Relaxed structures from a DFT study of interstitial Cl in CdTe (F-43m)

They can include metastable forms and reference structures, such as a clean host or a free molecule. Learned potentials proposed many of the starting structures, and made any amorphous part.

A periodic cell (Cd64ClTe64, atomic moments summing to 0.6 μB), relaxed in r2SCAN+rVV10:
129
Lattice="-13.0339 0 13.0339 0 13.0339 13.0339 -13.0339 13.0339 0" pbc="T T T"
Cd -9.781 9.779 0.001
Cd -3.269 0.032 3.283
Cd -6.555 3.314 3.281
Cd -9.791 6.57 3.293
Cd -13.056 9.793 3.279
Te -4.896 4.921 4.87
Te -8.176 8.233 4.904
Te -11.443 11.44 4.887
Te -14.675 14.707 4.896
Cd -6.521 0.02 6.52
Cd -3.273 3.304 6.516
Cd -6.651 6.487 6.46
Cd -16.302 9.782 6.528
Cd -9.882 9.782 6.546
Cd -13.062 13.065 6.524
Cd -6.473 12.838 6.603
Te -4.489 7.705 7.766
Te -17.917 14.684 8.14
Te -11.497 14.786 8.115
Te -14.67 17.972 8.135
Te -8.175 4.87 8.155
Te -11.466 8.127 8.166
Te -14.673 11.42 8.15
Te -8.472 11.579 8.179
Cl -5.069 10.612 8.266
Cd -3.335 12.867 9.741
Cd -6.516 3.258 9.774
Cd -9.81 6.512 9.763
Cd -19.553 9.779 9.774
Cd -13.055 9.8 9.794
Cd -22.808 13.032 9.777
Cd -16.297 13.054 9.779
Cd -6.517 16.272 9.77
Cd -13.083 16.37 9.794
Cd -9.982 13.231 9.859
Cd -16.231 19.522 9.94
Cd -6.861 10.306 10.093
Te -8.071 8.119 11.329
Te -11.405 4.866 11.399
Te -14.668 8.137 11.401
Te -17.92 11.411 11.398
Te -11.423 11.408 11.437
Te -21.175 14.661 11.402
Te -14.663 14.682 11.403
Te -8.191 14.724 11.445
Te -17.934 17.899 11.442
Te -11.439 17.978 11.417
Te -14.666 21.271 11.446
Te -4.921 11.556 11.694
Cd -13.023 6.514 13.019
Cd -16.289 9.778 13.022
Cd -9.699 9.757 12.957
Cd -19.552 13.029 13.034
Cd -13.038 13.063 13.044
Cd -22.811 16.278 13.037
Cd -16.282 16.285 13.061
Cd -9.814 16.366 13.059
Cd -19.54 19.549 13.071
Cd -13.058 19.601 13.059
Cd -16.321 22.819 13.137
Cd -6.595 13.209 13.209
Te -14.647 4.865 14.623
Te -17.916 8.132 14.638
Te -11.326 8.132 14.583
Te -14.652 11.409 14.639
Te -21.195 11.411 14.658
Te -8.175 11.407 14.676
Te -24.437 14.652 14.664
Te -17.931 14.671 14.656
Te -11.415 14.693 14.671
Te -4.864 14.77 14.736
Te -21.175 17.9 14.666
Te -14.669 17.94 14.672
Te -8.173 17.976 14.687
Te -17.939 21.163 14.723
Te -11.418 21.213 14.683
Te -14.664 24.475 14.7
Cd -16.273 6.501 16.248
Cd -19.537 9.778 16.243
Cd -12.926 9.8 16.176
Cd -16.27 13.058 16.247
Cd -13.024 3.263 16.282
Cd -6.534 9.8 16.312
Cd -22.799 13.05 16.314
Cd -9.792 13.055 16.291
Cd -19.573 16.256 16.321
Cd -13.046 16.312 16.308
Cd -22.795 19.549 16.28
Cd -16.304 19.524 16.337
Te -14.506 8.099 17.757
Te -17.874 11.392 17.819
Te -11.39 11.406 17.908
Te -14.661 14.661 17.919
Te -8.153 14.675 17.919
Te -24.399 17.899 17.905
Te -17.933 17.885 17.945
Te -11.411 17.942 17.93
Te -21.177 21.172 17.924
Te -14.677 21.181 17.935
Te -17.925 24.453 17.931
Te -21.119 14.582 17.967
Cd -16.097 9.785 19.346
Cd -9.765 9.781 19.542
Cd -12.997 13.053 19.535
Cd -22.755 16.263 19.517
Cd -9.799 16.287 19.543
Cd -26.025 19.542 19.522
Cd -16.319 16.238 19.574
Cd -19.551 19.541 19.556
Cd -13.08 19.523 19.563
Te -14.583 11.391 21.135
Te -17.943 14.608 21.198
Te -11.399 14.669 21.188
Te -21.18 17.91 21.183
Te -14.689 17.885 21.19
Te -24.419 21.171 21.168
Te -17.927 21.177 21.183
Te -21.176 24.446 21.176
Cd -13.059 16.262 22.827
Cd -22.8 19.547 22.806
Cd -16.3 19.541 22.808
Cd -26.025 22.819 22.788
Te -14.701 14.592 24.385
Te -17.928 17.908 24.434
Te -21.184 21.186 24.437
Te -24.436 24.447 24.448
Cd -16.264 16.268 26.016
Cd -13.051 13.049 26.059
Cd -19.555 19.544 26.053

A periodic cell (Cd64ClTe64, charge +1), relaxed in r2SCAN+rVV10:
129
Lattice="-13.0339 0 13.0339 0 13.0339 13.0339 -13.0339 13.0339 0" pbc="T T T"
Cd -9.787 9.82 0.047
Cd -6.552 3.3 3.265
Cd -9.81 6.58 3.29
Cd -6.551 9.817 3.265
Cl -10.37 11.159 3.887
Te -14.809 14.85 4.782
Te -4.954 5 4.859
Te -8.228 8.253 4.918
Te -12.264 11.151 5.75
Cd -9.77 3.255 6.518
Cd -3.343 3.426 6.516
Cd -6.575 6.626 6.508
Cd -6.501 13.002 6.499
Cd -13.102 13.708 6.576
Cd -9.851 9.677 6.746
Te -14.441 11.256 7.918
Te -8.084 4.859 8.117
Te -4.9 8.197 8.147
Te -8.18 11.427 8.142
Te -17.863 14.64 8.079
Te -14.666 17.986 8.151
Te -11.406 7.922 8.252
Te -11.31 14.85 8.287
Cd -16.116 13.054 9.599
Cd -19.481 16.27 9.743
Cd -3.262 6.591 9.783
Cd -12.978 9.665 9.791
Cd -6.535 9.808 9.782
Cd -22.784 13.028 9.758
Cd -9.771 13.019 9.82
Cd -3.272 13.022 9.784
Cd -6.523 16.289 9.784
Cd -9.684 6.379 9.855
Cd -13.033 16.463 9.863
Te -17.718 11.364 11.201
Te -14.596 14.642 11.347
Te -11.406 4.821 11.423
Te -14.671 8.114 11.4
Te -8.135 8.14 11.402
Te -11.407 11.368 11.39
Te -4.916 11.425 11.428
Te -21.122 14.649 11.361
Te -8.171 14.691 11.426
Te -17.894 17.927 11.379
Te -14.662 21.233 11.423
Te -11.384 18.039 11.483
Cd -19.296 13.048 12.784
Cd -19.555 6.538 13.039
Cd -13.006 6.522 13.009
Cd -6.508 6.506 13.017
Cd -16.276 9.76 13.039
Cd -9.767 9.763 13.033
Cd -3.277 9.806 13.046
Cd -13.007 13.017 13.031
Cd -22.774 16.25 13.009
Cd -16.259 16.271 12.965
Cd -3.269 16.289 13.038
Cd -13.027 26.032 13.014
Cd -6.541 13.067 13.052
Cd -9.786 16.331 13.064
Cd -13.025 19.672 13.106
Te -20.934 11.434 14.423
Te -14.673 4.923 14.627
Te -14.646 11.392 14.647
Te -24.465 14.675 14.636
Te -17.876 14.652 14.61
Te -21.161 17.89 14.641
Te -14.635 17.895 14.605
Te -17.924 21.168 14.648
Te -11.395 8.138 14.657
Te -17.94 8.183 14.665
Te -8.148 11.397 14.658
Te -11.4 14.656 14.658
Te -4.916 14.692 14.683
Te -8.176 17.981 14.688
Te -14.669 24.46 14.695
Te -11.443 21.3 14.766
Cd -22.398 13.319 15.878
Cd -13.011 3.346 16.248
Cd -16.382 19.407 16.198
Cd -9.74 6.515 16.256
Cd -16.283 6.559 16.267
Cd -13.018 9.775 16.285
Cd -6.525 9.761 16.275
Cd -16.272 13.029 16.265
Cd -9.773 13.027 16.287
Cd -3.315 13.019 16.281
Cd -19.531 16.252 16.256
Cd -13.037 16.289 16.285
Cd -13.285 22.719 16.385
Te -14.662 8.166 17.914
Te -17.908 11.409 17.9
Te -11.398 11.401 17.916
Te -21.159 14.68 17.946
Te -14.66 14.651 17.91
Te -8.143 14.656 17.915
Te -17.946 17.854 17.927
Te -11.396 17.904 17.912
Te -24.427 17.956 17.911
Te -14.785 20.954 17.929
Te -21.176 21.173 17.913
Te -17.916 24.4 17.921
Cd -13.024 6.561 19.54
Cd -16.283 9.798 19.549
Cd -9.769 9.776 19.536
Cd -13.025 13.034 19.54
Cd -6.518 13.017 19.523
Cd -22.77 16.381 19.532
Cd -19.536 19.551 19.524
Cd -16.328 22.696 19.499
Cd -16.308 16.236 19.554
Cd -13.059 19.453 19.569
Te -14.661 11.422 21.18
Te -17.951 14.633 21.195
Te -11.392 14.648 21.177
Te -14.689 17.844 21.204
Te -21.152 17.958 21.198
Te -17.927 21.143 21.195
Te -24.431 21.199 21.181
Te -21.165 24.428 21.167
Cd -13.033 9.797 22.801
Cd -13.038 16.235 22.822
Cd -16.293 19.509 22.808
Cd -22.791 19.595 22.81
Cd -19.564 22.792 22.801
Te -24.419 24.441 24.428
Te -14.682 14.634 24.465
Te -17.938 17.919 24.454
Te -21.189 21.217 24.471

A periodic cell (Cd64ClTe64, charge +1), relaxed in r2SCAN+rVV10:
129
Lattice="-13.0339 0 13.0339 0 13.0339 13.0339 -13.0339 13.0339 0" pbc="T T T"
Cd -6.519 3.249 3.269
Cd -9.781 6.526 3.262
Cd -13.048 9.813 3.296
Cd -6.522 9.778 3.269
Te -11.168 11.426 4.647
Te -4.885 4.922 4.845
Te -8.178 8.181 4.89
Te -14.677 14.689 4.86
Cd -12.613 13.33 6.094
Cd -9.8 3.279 6.523
Cd -3.226 3.348 6.476
Cd -13.052 6.553 6.543
Cd -6.505 6.56 6.477
Cd -9.818 9.816 6.529
Cl -13.646 11.15 7.08
Te -18.044 14.831 8.034
Te -8.204 4.989 8.104
Te -4.884 8.164 8.131
Te -8.135 11.406 8.12
Te -14.644 17.959 8.129
Te -11.493 8.244 8.174
Te -11.38 14.671 8.17
Te -15.487 11.129 8.947
Cd -6.59 3.408 9.749
Cd -9.829 6.615 9.746
Cd -12.995 16.374 9.742
Cd -3.244 6.559 9.758
Cd -6.513 9.795 9.764
Cd -9.769 12.988 9.754
Cd -16.358 13.662 9.835
Cd -6.538 16.217 9.789
Cd -13.127 9.66 10.005
Te -17.691 11.273 11.171
Te -21.114 14.637 11.328
Te -11.341 4.85 11.363
Te -8.154 8.177 11.395
Te -11.439 11.404 11.392
Te -4.882 11.408 11.4
Te -8.179 14.608 11.422
Te -11.364 17.945 11.403
Te -17.912 17.963 11.394
Te -14.648 21.194 11.401
Te -14.673 7.914 11.529
Te -14.553 14.821 11.522
Cd -19.377 13.041 12.851
Cd -6.515 6.563 13.022
Cd -9.791 9.792 13.03
Cd -3.25 9.791 13.025
Cd -26.039 13.03 13.018
Cd -6.522 13.006 13.047
Cd -22.743 16.258 12.988
Cd -9.784 16.277 13.037
Cd -6.517 19.511 13.038
Cd -12.998 19.583 13.017
Cd -9.793 22.803 13.032
Cd -12.928 6.369 13.107
Cd -16.238 9.682 13.058
Cd -13.018 13.003 13.069
Cd -3.267 16.223 13.057
Cd -16.273 16.428 13.096
Te -20.992 11.38 14.466
Te -17.851 14.629 14.594
Te -24.393 14.66 14.618
Te -21.152 17.911 14.628
Te -14.639 24.439 14.649
Te -14.67 4.826 14.677
Te -17.94 8.134 14.662
Te -11.389 8.131 14.661
Te -14.658 11.369 14.654
Te -8.168 11.402 14.68
Te -4.9 14.615 14.702
Te -11.421 14.672 14.68
Te -8.162 17.903 14.679
Te -14.626 18.011 14.712
Te -17.916 21.209 14.667
Te -11.413 21.206 14.69
Cd -22.577 13.064 16.053
Cd -19.516 16.255 16.215
Cd -16.259 6.539 16.261
Cd -13.015 9.763 16.292
Cd -6.519 9.792 16.299
Cd -16.264 13.016 16.289
Cd -9.787 13.053 16.303
Cd -26.033 16.275 16.267
Cd -13.042 16.312 16.315
Cd -22.788 19.535 16.272
Cd -16.268 19.639 16.335
Cd -16.257 26.032 16.287
Te -14.65 8.146 17.916
Te -17.907 11.396 17.904
Te -11.397 11.395 17.917
Te -14.656 14.649 17.919
Te -21.14 14.658 17.874
Te -8.162 14.674 17.938
Te -24.413 17.896 17.902
Te -17.887 17.876 17.852
Te -11.426 17.956 17.942
Te -21.173 21.161 17.909
Te -17.91 24.443 17.945
Te -14.687 21.262 18.002
Cd -19.632 19.387 19.45
Cd -12.995 6.521 19.511
Cd -16.276 9.783 19.541
Cd -9.777 9.758 19.533
Cd -19.538 13.03 19.521
Cd -13.025 13.021 19.542
Cd -6.552 13.004 19.536
Cd -22.794 16.257 19.523
Cd -16.296 16.274 19.546
Cd -16.544 22.667 19.613
Te -14.652 11.4 21.171
Te -17.919 14.638 21.173
Te -11.401 14.649 21.172
Te -21.2 17.847 21.19
Te -14.654 17.892 21.17
Te -18.052 20.94 21.194
Te -24.428 21.172 21.171
Te -21.171 24.402 21.175
Cd -13.023 9.779 22.791
Cd -16.279 13.022 22.8
Cd -9.774 13.016 22.78
Cd -13.031 16.274 22.81
Cd -16.311 19.445 22.831
Cd -22.781 19.561 22.78
Cd -19.579 22.712 22.756
Te -14.656 14.643 24.438
Te -24.422 24.43 24.422
Te -17.949 17.834 24.468
Te -21.178 21.156 24.458

A periodic cell (Cd27ClTe27, charge +1), relaxed in r2SCAN+rVV10:
55
Lattice="9.7754 0 -9.7754 0 9.7754 -9.7754 9.7754 9.7754 0" pbc="T T T"
Te 11.354 11.37 -17.951
Te 14.637 14.641 -17.911
Te 17.943 17.552 -17.647
Cd 16.163 12.939 -16.313
Cd 9.726 12.972 -16.291
Cd 16.335 19.481 -16.325
Te 8.146 11.316 -14.664
Te 14.458 11.345 -14.738
Te 11.325 14.638 -14.698
Te 14.645 17.881 -14.713
Te 11.402 8.037 -14.584
Te 17.769 14.399 -14.448
Cd 12.903 12.996 -13.058
Cd 3.324 9.708 -12.991
Cd 9.752 9.714 -13.006
Cd 6.541 12.975 -13.042
Cd 9.719 16.236 -13.016
Cd 16.155 16.291 -12.988
Te 17.694 12.298 -12.375
Te 8.1 8.072 -11.413
Te 14.775 8.154 -11.423
Te 4.918 11.344 -11.394
Te 11.378 11.324 -11.384
Te 8.137 14.586 -11.387
Te 14.445 14.691 -11.424
Te 11.363 17.882 -11.435
Te 11.605 5.005 -11.308
Cl 17.589 10.298 -10.494
Cd 6.513 3.475 -9.907
Cd 9.79 6.562 -9.768
Cd 13.12 9.78 -9.806
Cd 3.312 12.954 -9.751
Cd 9.75 12.96 -9.762
Cd 6.532 16.245 -9.771
Cd 6.501 9.699 -9.744
Cd 12.898 16.286 -9.706
Cd 0.157 9.354 -9.415
Te 14.866 11.376 -8.289
Te 8.191 4.872 -8.18
Te 11.452 8.168 -8.181
Te 4.85 8.066 -8.135
Te 8.098 11.358 -8.127
Te 11.411 14.502 -8.089
Cd 3.486 3.172 -6.64
Cd 3.139 9.662 -6.569
Cd 9.786 9.772 -6.557
Cd 6.557 6.501 -6.526
Cd 12.977 6.488 -6.521
Cd 0.126 6.244 -6.301
Te 11.625 11.28 -5.037
Te 4.954 4.827 -4.914
Te 8.189 8.136 -4.906
Cd 6.46 9.784 -3.449
Cd 0.721 3.301 -3.327
Cd 3.442 6.539 -3.274

A periodic cell (Cd64ClTe64, charge +1), relaxed in r2SCAN+rVV10:
129
Lattice="-13.0339 0 13.0339 0 13.0339 13.0339 -13.0339 13.0339 0" pbc="T T T"
Cd -6.527 6.531 0.02
Cd -9.779 9.753 0.043
Cd -6.481 3.281 3.24
Cd -9.788 6.515 3.275
Cd -6.525 9.77 3.264
Cd -9.779 13.013 3.278
Te -4.862 4.921 4.865
Te -8.154 8.139 4.893
Te -11.475 11.411 4.867
Te -14.691 14.684 4.864
Cd -9.913 9.699 6.438
Cd -9.688 3.268 6.502
Cd -3.273 3.276 6.509
Cd -6.477 6.549 6.51
Cd -16.29 9.756 6.536
Cd -19.519 13.033 6.523
Cd -13.093 13.045 6.508
Cd -6.651 12.988 6.499
Cd -9.825 16.304 6.519
Te -8.079 4.899 8.142
Te -8.36 11.399 8.061
Te -11.479 14.692 8.128
Te -14.689 17.947 8.139
Te -11.424 8.089 8.175
Te -4.852 8.188 8.161
Te -14.665 11.392 8.156
Te -17.898 14.66 8.15
Cd -6.607 9.838 9.584
Cd -12.845 3.357 9.772
Cd -16.311 6.528 9.807
Cd -9.668 6.564 9.771
Cd -19.547 9.774 9.796
Cd -13.03 9.769 9.779
Cd -22.759 13.028 9.786
Cd -16.282 13.028 9.788
Cd -9.88 13.06 9.76
Cd -19.521 16.285 9.782
Cd -13.086 16.314 9.784
Cd -6.654 16.349 9.834
Cd -16.32 19.535 9.799
Cd -9.779 19.557 9.804
Te -5.131 12.378 10.422
Te -11.279 4.958 11.441
Te -14.661 8.145 11.416
Te -8.055 8.201 11.381
Te -17.917 11.403 11.415
Te -11.415 11.392 11.425
Te -21.152 14.662 11.417
Te -14.668 14.661 11.424
Te -8.365 14.775 11.408
Te -17.911 17.909 11.434
Te -11.47 17.963 11.408
Te -14.657 21.177 11.389
Cl -5.185 10.387 12.297
Cd -6.563 13.269 12.915
Cd -16.301 3.328 13.049
Cd -12.984 6.561 13.03
Cd -16.294 9.778 13.039
Cd -9.701 9.812 13.01
Cd -19.544 13.024 13.048
Cd -13.036 13.038 13.045
Cd -19.513 19.583 13.042
Cd -25.992 13.013 13.073
Cd -22.767 16.28 13.064
Cd -16.29 16.281 13.067
Cd -9.917 16.389 13.125
Cd -13.081 19.552 13.072
Cd -16.088 22.442 13.404
Te -14.626 4.926 14.649
Te -11.338 8.179 14.645
Te -7.995 11.444 14.556
Te -4.854 14.67 14.629
Te -17.922 8.153 14.67
Te -21.18 11.401 14.676
Te -14.665 11.402 14.671
Te -11.418 14.63 14.721
Te -24.412 14.674 14.697
Te -17.924 14.654 14.685
Te -21.144 17.934 14.672
Te -14.662 17.879 14.722
Te -8.154 17.93 14.68
Te -11.434 21.17 14.69
Te -14.669 24.463 14.667
Te -17.882 20.925 14.91
Cd -9.633 13.022 16.208
Cd -19.5 22.806 16.25
Cd -13.041 3.274 16.29
Cd -16.257 6.55 16.278
Cd -12.993 9.788 16.266
Cd -16.31 13.009 16.295
Cd -3.29 13.03 16.312
Cd -19.557 16.285 16.297
Cd -13.037 16.263 16.349
Cd -22.791 19.556 16.293
Cd -13.089 22.791 16.303
Cd -16.266 19.296 16.549
Te -11.265 11.38 17.835
Te -14.636 8.181 17.908
Te -17.959 11.419 17.945
Te -21.223 14.682 17.922
Te -8.08 14.661 17.902
Te -24.45 17.945 17.91
Te -11.393 17.896 17.95
Te -21.139 21.183 17.9
Te -17.91 24.415 17.931
Te -14.658 14.588 17.968
Te -14.672 21.131 17.962
Te -17.943 17.711 18.137
Cd -12.827 13.041 19.449
Cd -13.046 6.531 19.548
Cd -16.305 9.79 19.517
Cd -13.046 19.502 19.573
Cd -19.554 19.563 19.559
Cd -22.762 22.79 19.558
Cd -16.203 16.138 19.711
Te -14.448 11.326 21.028
Te -11.322 14.674 21.176
Te -21.226 17.945 21.164
Te -24.409 21.163 21.168
Te -17.925 21.173 21.194
Te -21.151 24.433 21.182
Te -14.662 17.885 21.256
Te -18.084 14.491 21.38
Cd -15.563 13.099 22.765
Cd -25.988 22.778 22.839
Te -17.956 17.92 24.439
Te -14.457 14.832 24.542
Te -21.183 21.184 24.458
Te -24.399 24.434 24.45

A periodic cell (Cd27ClTe27, charge -1), relaxed in r2SCAN+rVV10:
55
Lattice="9.7754 0 -9.7754 0 9.7754 -9.7754 9.7754 9.7754 0" pbc="T T T"
Cd 19.544 19.527 -19.525
Te 11.395 11.4 -17.944
Te 14.68 14.618 -17.912
Te 17.89 17.89 -17.948
Cd 12.978 9.753 -16.318
Cd 19.544 16.321 -16.321
Te 11.393 8.118 -14.668
Te 8.132 11.378 -14.682
Te 14.482 11.391 -14.669
Te 11.4 14.655 -14.684
Te 17.901 14.804 -14.674
Te 14.637 17.895 -14.695
Cd 13.025 6.509 -13.019
Cd 6.482 6.554 -13.029
Cd 9.768 9.767 -13.046
Cd 12.982 13.048 -13.018
Cd 9.785 16.256 -13.023
Cd 13.056 19.526 -13.035
Te 11.374 4.843 -11.45
Te 8.148 8.123 -11.414
Te 14.67 8.143 -11.439
Te 4.872 11.396 -11.418
Te 11.397 11.374 -11.409
Te 8.128 14.649 -11.412
Te 14.649 14.649 -11.406
Te 11.398 17.903 -11.408
Te 17.9 11.388 -11.263
Cd 13.025 3.282 -9.789
Cd 9.8 6.503 -9.795
Cd 16.242 6.5 -9.795
Cd 13.023 9.73 -9.796
Cd 6.493 9.753 -9.827
Cd 9.784 13.042 -9.82
Cd 13.027 16.289 -9.771
Cd 6.487 3.263 -9.739
Te 8.141 11.386 -8.315
Te 8.152 4.875 -8.163
Te 4.881 8.133 -8.151
Te 14.638 11.369 -8.167
Te 11.395 14.643 -8.154
Te 11.382 8.14 -8.149
Cd 13.023 6.499 -6.57
Cd 9.77 3.253 -6.523
Cd 6.492 6.468 -6.541
Cd 9.711 9.805 -6.49
Cd 16.274 9.759 -6.537
Cd 6.555 12.965 -6.47
Cd 13.056 13.026 -6.538
Te 4.871 4.868 -4.891
Te 8.137 7.973 -4.9
Cl 8.123 11.39 -4.902
Te 11.532 11.38 -4.904
Cd 6.511 3.252 -3.27
Cd 6.551 9.823 -3.33
Cd 9.702 12.982 -3.317

A periodic cell (Cd27ClTe27, charge +1), relaxed in HSE06:
55
Lattice="9.7754 0 -9.7754 0 9.7754 -9.7754 9.7754 9.7754 0" pbc="T T T"
Te 18.232 17.753 -18.235
Te 14.686 14.65 -17.885
Te 11.521 11.542 -17.808
Cd 16.583 19.5 -16.578
Cd 13.025 16.297 -16.274
Te 14.929 17.909 -14.934
Te 8.214 11.33 -14.754
Te 11.425 8.075 -14.691
Te 17.889 14.651 -14.683
Te 14.634 11.417 -14.629
Te 11.387 14.74 -14.574
Cd 9.811 9.733 -13.071
Cd 6.514 12.896 -13.122
Cd 6.506 6.53 -13.029
Cd 13.005 13.056 -12.993
Cl 12.517 17.662 -12.522
Te 17.81 11.547 -11.522
Te 11.426 4.879 -11.424
Te 8.174 8.112 -11.434
Te 14.692 8.076 -11.425
Te 11.425 11.33 -11.421
Te 4.914 11.366 -11.377
Te 8.064 14.423 -11.381
Te 14.573 14.755 -11.388
Te 10.683 17.643 -10.691
Cd 6.445 3.374 -9.806
Cd 9.787 6.505 -9.785
Cd 6.536 9.691 -9.793
Cd 13.075 9.731 -9.803
Cd 9.763 12.875 -9.76
Cd 6.505 16.182 -9.831
Cd 9.749 0.612 -9.75
Cd 3.196 6.398 -9.528
Te 8.156 4.878 -8.159
Te 11.433 8.109 -8.172
Te 14.758 11.331 -8.216
Te 4.873 8.121 -8.126
Te 8.113 11.295 -8.113
Te 11.383 14.424 -8.066
Cd 6.521 6.484 -6.521
Cd 3.284 9.748 -6.472
Cd 9.794 9.688 -6.533
Cd 13.125 12.893 -6.516
Cd 6.519 12.981 -6.512
Cd 9.834 16.18 -6.503
Cd 9.8 3.367 -6.448
Te 4.912 4.805 -4.914
Te 8.125 8.118 -4.874
Te 11.377 11.363 -4.918
Cd 3.702 0.298 -3.7
Cd 0.039 3.325 -3.312
Cd 3.3 6.471 -3.296
Cd 6.481 9.747 -3.277
Cd 9.529 6.386 -3.203
Cd 3.314 3.325 -0.03

A periodic cell (Cd27ClTe27, net moment 1 μB), relaxed in HSE06:
55
Lattice="9.7754 0 -9.7754 0 9.7754 -9.7754 9.7754 9.7754 0" pbc="T T T"
Cd 9.758 9.771 -19.465
Te 11.41 11.43 -17.921
Te 14.746 14.555 -17.894
Te 17.927 17.869 -17.883
Cd 6.525 9.768 -16.287
Cd 12.952 9.762 -16.265
Cd 13.112 16.244 -16.343
Te 11.364 8.087 -14.663
Te 8.165 11.387 -14.677
Te 17.902 14.572 -14.65
Te 11.359 14.746 -14.695
Te 14.689 17.872 -14.677
Te 14.371 11.541 -14.64
Cd 3.314 9.763 -13.066
Cd 6.541 13.017 -13.052
Cd 9.774 9.764 -13.034
Cd 12.871 13.188 -12.956
Cd 16.297 16.243 -13.044
Cd 9.831 16.277 -12.865
Cd 15.96 10.281 -12.718
Te 11.389 4.786 -11.479
Te 14.756 8.079 -11.497
Te 8.156 8.089 -11.435
Te 4.906 11.386 -11.423
Te 11.411 11.365 -11.398
Te 8.148 14.625 -11.387
Te 14.62 14.704 -11.362
Te 11.42 17.984 -11.365
Te 17.905 11.523 -11.143
Cd 13.15 9.739 -9.883
Cd 9.826 6.471 -9.849
Cd 6.546 9.755 -9.831
Cd 9.799 13.015 -9.782
Cd 3.236 6.571 -9.723
Cd 6.529 16.259 -9.734
Cd 6.45 3.393 -9.634
Te 11.565 8.049 -8.307
Te 8.2 11.336 -8.231
Te 14.659 11.368 -8.151
Te 8.181 4.95 -8.117
Te 4.873 8.206 -8.132
Te 11.411 14.638 -8.145
Cd 9.985 9.744 -6.726
Cd 6.399 6.496 -6.557
Cd 9.781 3.273 -6.517
Cd 13.046 13.012 -6.525
Cd 9.748 16.207 -6.488
Cd 6.576 12.819 -6.439
Te 8.555 7.708 -5.263
Te 4.882 4.851 -4.891
Te 11.472 11.34 -4.937
Cl 7.964 10.597 -4.775
Cd 3.23 6.484 -3.269
Cd 9.712 12.855 -3.304
Cd 3.285 3.286 -0.016

A periodic cell (Cd27ClTe27, charge -1), relaxed in HSE06:
55
Lattice="9.7754 0 -9.7754 0 9.7754 -9.7754 9.7754 9.7754 0" pbc="T T T"
Cd 9.783 9.783 -19.546
Te 14.659 14.681 -18.042
Te 11.4 11.406 -17.91
Te 17.922 17.925 -17.918
Cd 13.02 9.768 -16.27
Cd 16.247 13.102 -16.245
Cd 13.079 16.268 -16.213
Te 18.044 14.677 -14.659
Te 14.655 18.091 -14.657
Te 11.383 8.168 -14.632
Te 14.654 11.298 -14.643
Te 8.143 11.407 -14.641
Te 11.252 14.672 -14.646
Cl 14.648 14.69 -14.647
Cd 13.059 13.107 -13.053
Cd 16.209 16.26 -13.08
Cd 9.797 3.276 -13.013
Cd 13.012 6.542 -13.008
Cd 9.749 9.79 -12.976
Cd 16.283 9.763 -13.008
Te 11.377 4.913 -11.377
Te 8.095 8.12 -11.422
Te 14.633 8.168 -11.381
Te 4.884 11.412 -11.378
Te 11.4 11.424 -11.403
Te 17.921 11.403 -11.396
Te 8.137 14.655 -11.384
Te 11.4 17.919 -11.401
Te 14.648 14.668 -11.246
Cd 13.013 3.279 -9.788
Cd 16.292 6.549 -9.804
Cd 9.752 6.579 -9.753
Cd 6.532 9.784 -9.766
Cd 12.977 9.792 -9.75
Cd 9.758 13.017 -9.755
Cd 6.527 3.253 -9.737
Cd 3.236 6.542 -9.715
Te 8.139 4.899 -8.138
Te 11.414 8.126 -8.1
Te 4.883 8.161 -8.13
Te 8.116 11.417 -8.12
Te 14.644 11.402 -8.147
Te 11.385 14.653 -8.138
Cd 6.533 0.055 -6.528
Cd 3.253 3.267 -6.509
Cd 9.74 3.257 -6.517
Cd 0.035 6.546 -6.511
Cd 6.506 6.527 -6.506
Cd 9.764 9.789 -6.529
Te 4.868 4.895 -4.87
Te 8.131 8.159 -4.885
Te 11.381 11.411 -4.888
Cd 3.237 0.066 -3.235
Cd 6.506 3.27 -3.245
Cd 9.718 6.542 -3.234

A periodic cell (Cd27ClTe27, net moment 1 μB), relaxed in HSE06:
55
Lattice="9.7754 0 -9.7754 0 9.7754 -9.7754 9.7754 9.7754 0" pbc="T T T"
Te 17.996 17.86 -17.999
Te 11.457 11.471 -17.855
Te 14.674 14.619 -17.908
Cd 13.082 16.322 -16.269
Te 14.982 17.95 -14.984
Te 11.401 8.095 -14.692
Te 8.204 11.429 -14.69
Te 14.65 11.371 -14.653
Te 17.911 14.617 -14.677
Te 11.421 14.715 -14.631
Cd 9.803 9.77 -13.067
Cd 16.277 16.322 -13.085
Cd 6.465 12.936 -13.048
Cd 13.037 13.05 -13.033
Cd 9.664 16.197 -12.977
Cl 12.728 17.43 -12.712
Te 17.857 11.472 -11.467
Te 11.425 4.887 -11.425
Te 8.166 8.124 -11.448
Te 14.689 8.095 -11.407
Te 4.872 11.334 -11.376
Te 11.422 11.372 -11.421
Te 8.062 14.488 -11.386
Te 14.635 14.716 -11.425
Te 10.657 17.455 -10.661
Cd 6.486 3.352 -9.826
Cd 9.797 6.536 -9.796
Cd 6.527 9.697 -9.785
Cd 13.071 9.768 -9.802
Cd 9.759 12.954 -9.76
Cd 6.53 16.224 -9.782
Cd 9.709 0.329 -9.712
Cd 12.979 16.199 -9.668
Te 8.172 4.885 -8.176
Te 11.448 8.123 -8.169
Te 14.695 11.424 -8.209
Te 4.873 8.089 -8.146
Te 8.131 11.306 -8.131
Te 11.386 14.488 -8.07
Cd 6.741 0.132 -6.735
Cd 9.82 3.355 -6.482
Cd 6.526 6.478 -6.528
Cd 3.272 9.733 -6.512
Cd 9.787 9.694 -6.527
Cd 13.05 12.931 -6.473
Cd 6.522 12.975 -6.52
Cd 9.785 16.222 -6.533
Te 4.893 4.827 -4.9
Te 8.143 8.086 -4.878
Te 11.381 11.329 -4.876
Cd 3.651 0.162 -3.644
Cd 0.029 3.285 -3.275
Cd 3.289 6.512 -3.291
Cd 6.515 9.733 -3.273
Cd 3.271 3.286 -0.018
